* tetragonal NiCu2AuSn2 (space group I4mm): PET-OMat-S (machine-learned potential) elastic modulus C44 52.01 GPa, Poisson's ratio (Voigt–Reuss–Hill average) 0.350, longitudinal wave velocity of the polycrystalline aggregate 3.782 km s⁻¹, isotropic aggregate V_S 1.817 km s⁻¹, Debye temperature derived from elastic moduli 237.0 K
* trigonal InGaPSb (space group P3m1): DFT (PBE) elastic modulus C44 21.37 GPa, Poisson's ratio (Voigt–Reuss–Hill average) 0.279, H_V (empirical estimate) 3.853 GPa, longitudinal wave velocity of the polycrystalline aggregate 4.096 km s⁻¹, isotropic aggregate V_S 2.267 km s⁻¹, Debye temperature derived from elastic moduli 247.0 K
* tetragonal Ga3As2Bi (space group I-4m2): DFT-LDA (remark: doubtful) elastic modulus C44 40.55 GPa, Poisson's ratio (Voigt–Reuss–Hill average) 0.271, longitudinal wave velocity of the polycrystalline aggregate 4.078 km s⁻¹, isotropic aggregate V_S 2.285 km s⁻¹, Debye temperature derived from elastic moduli 258.2 K
* tetragonal BaCaMn2O6 (space group P4/mmm): CHGNet 0.3.0 (machine-learned potential) (remark: not the ground state) elastic modulus C44 48.54 GPa, Poisson's ratio (Voigt–Reuss–Hill average) 0.395, longitudinal wave velocity of the polycrystalline aggregate 5.099 km s⁻¹, isotropic aggregate V_S 2.121 km s⁻¹, Debye temperature derived from elastic moduli 311.9 K
* hexagonal Li2MgPb (space group P6_3/mmc): MACE-MPA-0 (machine-learned potential) elastic modulus C44 13.26 GPa, Poisson's ratio (Voigt–Reuss–Hill average) 0.238, longitudinal wave velocity of the polycrystalline aggregate 3.444 km s⁻¹, isotropic aggregate V_S 2.019 km s⁻¹, Debye temperature derived from elastic moduli 235.3 K
* Li2CdGeSe4 (space group I-42m): SevenNet-l3i5+D3(BJ) (machine-learned potential) elastic modulus C44 15.63 GPa, Poisson's ratio (Voigt–Reuss–Hill average) 0.361, longitudinal wave velocity of the polycrystalline aggregate 3.511 km s⁻¹, isotropic aggregate V_S 1.635 km s⁻¹, Debye temperature derived from elastic moduli 190.2 K
* cubic Mg3Al (space group Pm-3m): DFT (PBE) elastic modulus C44 28.16 GPa, Poisson's ratio (Voigt–Reuss–Hill average) 0.272, longitudinal wave velocity of the polycrystalline aggregate 6.335 km s⁻¹, isotropic aggregate V_S 3.545 km s⁻¹, Debye temperature derived from elastic moduli 424.4 K
* Mn3FeGe4 (space group R3): MACE-MPA-0 (machine-learned potential) elastic modulus C44 71.40 GPa, Poisson's ratio (Voigt–Reuss–Hill average) 0.229, longitudinal wave velocity of the polycrystalline aggregate 5.056 km s⁻¹, isotropic aggregate V_S 2.998 km s⁻¹, Debye temperature derived from elastic moduli 416.6 K
* SiGe9 (space group R3m): GFN1-xTB (tight binding) elastic modulus C44 31.33 GPa, Poisson's ratio (Voigt–Reuss–Hill average) 0.290, H_V (empirical estimate) 5.149 GPa, longitudinal wave velocity of the polycrystalline aggregate 4.957 km s⁻¹, isotropic aggregate V_S 2.695 km s⁻¹, Debye temperature derived from elastic moduli 309.8 K
* tetragonal Na2La2Si3O10 (space group I4/mmm): SevenNet-l3i5+D3(BJ) (machine-learned potential) elastic modulus C44 59.34 GPa, Poisson's ratio (Voigt–Reuss–Hill average) 0.196, longitudinal wave velocity of the polycrystalline aggregate 5.902 km s⁻¹, isotropic aggregate V_S 3.628 km s⁻¹, Debye temperature derived from elastic moduli 541.8 K
* half-Heusler TaFeSb: DFT (PBE) elastic modulus C44 75.06 GPa, Poisson's ratio (Voigt–Reuss–Hill average) 0.284, longitudinal wave velocity of the polycrystalline aggregate 5.106 km s⁻¹, isotropic aggregate V_S 2.803 km s⁻¹, Debye temperature derived from elastic moduli 357.8 K
* rhombohedral Hf3Sn3N8 (space group R3): PET-OMat-S (machine-learned potential) elastic modulus C44 33.06 GPa, Poisson's ratio (Voigt–Reuss–Hill average) 0.368, longitudinal wave velocity of the polycrystalline aggregate 4.793 km s⁻¹, isotropic aggregate V_S 2.192 km s⁻¹, Debye temperature derived from elastic moduli 294.1 K
* rhombohedral YTaAg2Cu8 (space group R3m): SevenNet-l3i5 (machine-learned potential) elastic modulus C44 32.65 GPa, Poisson's ratio (Voigt–Reuss–Hill average) 0.371, longitudinal wave velocity of the polycrystalline aggregate 4.329 km s⁻¹, isotropic aggregate V_S 1.957 km s⁻¹, Debye temperature derived from elastic moduli 270.5 K
* hexagonal ordered Si0.5Sn0.5 (space group P6_3mc): DFT-LDA elastic modulus C44 34.61 GPa, Poisson's ratio (Voigt–Reuss–Hill average) 0.231, H_V (empirical estimate) 6.559 GPa, longitudinal wave velocity of the polycrystalline aggregate 5.132 km s⁻¹, isotropic aggregate V_S 3.036 km s⁻¹, Debye temperature derived from elastic moduli 338.6 K
* hexagonal V4C3Si (space group P6_3/mmc): PET-MAD-S 1.6 (machine-learned potential) elastic modulus C44 162.3 GPa, Poisson's ratio (Voigt–Reuss–Hill average) 0.220, longitudinal wave velocity of the polycrystalline aggregate 8.691 km s⁻¹, isotropic aggregate V_S 5.210 km s⁻¹, Debye temperature derived from elastic moduli 793.8 K
* rhombohedral CsZnCl3 (space group R-3m): SevenNet-0 (machine-learned potential) elastic modulus C44 6.14 GPa, Poisson's ratio (Voigt–Reuss–Hill average) 0.334, longitudinal wave velocity of the polycrystalline aggregate 2.946 km s⁻¹, isotropic aggregate V_S 1.471 km s⁻¹, Debye temperature derived from elastic moduli 161.7 K
* tetragonal TiWNi2 (space group P4/mmm): PET-OMat-S (machine-learned potential) elastic modulus C44 101.6 GPa, Poisson's ratio (Voigt–Reuss–Hill average) 0.337, longitudinal wave velocity of the polycrystalline aggregate 5.113 km s⁻¹, isotropic aggregate V_S 2.536 km s⁻¹, Debye temperature derived from elastic moduli 357.6 K
* trigonal HgCd5Se2Te4 (space group P3m1): PET-OMat-S (machine-learned potential) elastic modulus C44 11.77 GPa, Poisson's ratio (Voigt–Reuss–Hill average) 0.336, longitudinal wave velocity of the polycrystalline aggregate 3.071 km s⁻¹, isotropic aggregate V_S 1.526 km s⁻¹, Debye temperature derived from elastic moduli 156.9 K
* hexagonal Pd6GeSi2 (space group P-6): SevenNet-0 (machine-learned potential) elastic modulus C44 31.53 GPa
* tetragonal ordered W0.5Mo0.5S3 (space group P4/mmm): PET-MAD-S 1.6 (machine-learned potential) elastic modulus C44 14.93 GPa
* wurtzite indium arsenide: GFN1-xTB (tight binding) elastic modulus C44 11.44 GPa, Poisson's ratio (Voigt–Reuss–Hill average) 0.376, H_V (empirical estimate) 2.170 GPa, longitudinal wave velocity of the polycrystalline aggregate 3.587 km s⁻¹, isotropic aggregate V_S 1.601 km s⁻¹, Debye temperature derived from elastic moduli 176.9 K; vs measured: InAs (F-43m): Poisson's ratio 0.3, Knoop hardness 4.22 GPa, longitudinal speed of sound 4.2 km/s, transverse speed of sound 2.35 km/s; InAs (sphalerite, F-43m): Debye temperature 249 K
* trigonal ordered AlP0.5As0.5 (space group P3m1): PET-OMAD-S+D3(BJ) (machine-learned potential) elastic modulus C44 31.07 GPa, Poisson's ratio (Voigt–Reuss–Hill average) 0.303, H_V (empirical estimate) 5.694 GPa, longitudinal wave velocity of the polycrystalline aggregate 6.502 km s⁻¹, isotropic aggregate V_S 3.460 km s⁻¹, Debye temperature derived from elastic moduli 416.7 K
* cubic copper(I) chloride (space group F-43m), at the lattice parameters of CuBr: PBE+U elastic modulus C44 13.37 GPa, Poisson's ratio (Voigt–Reuss–Hill average) 0.229, longitudinal wave velocity of the polycrystalline aggregate 3.008 km s⁻¹, isotropic aggregate V_S 1.782 km s⁻¹, Debye temperature derived from elastic moduli 204.1 K; vs measured: unstrained CuCl (F-43m): Debye temperature 179.3 K (calorimetric, heat capacity at 2-16 K extrapolated to 0 K); unstrained CuCl (cubic ZnS structure, F-43m): C44 15.7 GPa; unstrained CuCl (zincblende, F-43m): Poisson's ratio 0.396 (Hill average from single-crystal stiffnesses, ultrasonic pulse), longitudinal speed of sound 3.512 km/s (Hill average from single-crystal stiffnesses, ultrasonic pulse), transverse speed of sound 1.456 km/s (Hill average from single-crystal stiffnesses, ultrasonic pulse)
* trigonal ScFeAl2O6 (space group P-3m1): PET-OMat-S (machine-learned potential) (remark: not the ground state) elastic modulus C44 126.3 GPa